Simulation summary

F₈PdSn (No. 12) by rev-vdW-DF2 → volume 13.3 Å^3/atom
Cl₂S₂Zn₃ (No. 8) by r²SCAN → volume 22.6 Å^3/atom
Ba₃P₄Rb₆S₁₆ (No. 120) by r2SCAN+rVV10 → volume 28.5 Å^3/atom
AsLaRhSi₂ (No. 107) by r²SCAN → volume 18.8 Å^3/atom
RbSnCl₃ (rubidium trichlorostannate) (No. 161) by r2SCAN+rVV10 → volume 31.7 Å^3/atom
ErHS (No. 129) by r²SCAN → volume 14.8 Å^3/atom
GaHf₅N₆ (No. 166) by r²SCAN → volume 12.4 Å^3/atom
Ba₄O₁₁Sc₂Si₂ (No. 166) by r²SCAN → volume 14.5 Å^3/atom
MnRhSi₂Sr₂ (No. 115) by r²SCAN → volume 24.6 Å^3/atom
ZrAlSb (P4/nmm) by r2SCAN+rVV10 → volume 21.9 Å^3/atom
RbOH (rubidium hydroxide) (No. 62) by r²SCAN → volume 16.8 Å^3/atom
BrCY (No. 12) by r2SCAN+D4 → volume 21.8 Å^3/atom
O₅OsSr (No. 14) by r2SCAN+rVV10 → volume 14.4 Å^3/atom
CdF₄Sr (No. 123) by r²SCAN → volume 14.5 Å^3/atom
B₃GaMo₃ (No. 63) by r2SCAN+rVV10 → volume 10.8 Å^3/atom
GeHfV (No. 139) by r2SCAN+rVV10 → volume 16.3 Å^3/atom
InSe₂Y (No. 166) by r²SCAN → volume 28.6 Å^3/atom
NbO₂Br (niobium dioxide bromide) (No. 11) by r2SCAN+rVV10 → volume 17.3 Å^3/atom
CuIIn₂Se₃ (No. 8) by HSE06+D3 → volume 27.4 Å^3/atom
Nb₃S₄Se₂ (No. 187) by PBE → volume 23.0 Å^3/atom
LiInSe₂ (lithium selenoindate) (No. 166) by r²SCAN → volume 21.7 Å^3/atom
CdGa₂S₄ (cadmium gallium sulfide) (No. 121) by r2SCAN+rVV10 → volume 22.2 Å^3/atom [experiment: CdGa2S4 (I-4): volume = 22.37 Å³/atom (diffraction)]
ZnCrO₄ (zinc chromate(VI)) (No. 63) by r²SCAN → volume 11.9 Å^3/atom
Cd₂F₆Hg (No. 71) by r2SCAN+rVV10 → volume 13.3 Å^3/atom